Computed values

PBE predicts that Li4MoO4 (I4/m) has an E$_{form}$ of -1.88 eV/atom. r²SCAN+rVV10 predicts that Li$_{2}$PdO$_{2}$ (Immm) (-2.25% axial strain in the [010] direction) has a V/N of 10.1 Å3/atom. In experiments on unstrained Li2PdO2 (Immm), the volume is 10.41 Å³/atom (diffraction). PBEsol predicts that ZrTl (P4/nmm) (same cell size and shape as ZrAg) has a mean density of states in a window of roughly ±0.2 eV centred on E$_{F}$ of 1.057 states/eV per atom and an average electron speed at the Fermi level of 3.110 10⁵ m/s. LDA gives In$_{2}$GaAl$_{3}$N$_{6}$ (P3m1) (remark: without LO-TO splitting) an ω$_{max}$(Γ) of 742 cm⁻¹. PBE+U gives Sr$_{5}$Mn$_{5}$O$_{14}$ (P-3m1) a cell length a of 5.649 Å and a lattice parameter c of 11.72 Å. PBEsol predicts that L12 Ni$_{3}$Ge (Pm-3m) (at 4 gigapascals) (remark: without LO-TO splitting) has an ω$_{max}$(Γ) of 309 cm⁻¹. r²SCAN+D3(BJ) predicts that TaWS$_{2}$Se$_{2}$ (P3m1) (under biaxial strain of -0.5% in the (0001) plane) has a V/N of 19.8 Å3/atom. PBEsol predicts that SmBCO (Sm-123) (-1.2% isotropic strain within the (001) plane) has a cell length a of 3.758 Å, a length of lattice vector b of 3.829 Å, a lattice parameter c of 11.65 Å, a density of 7.209 g/cm^3, a mean nearest-neighbor separation of 2.057 Å and a shortest Ba–neighbor distance in the first coordination shell of 2.692 Å. In experiments on Ba2SmCu3O7 (Pmmm), a = 3.85, b = 3.906, c = 11.734 Å (diffraction, on the paper's own axes).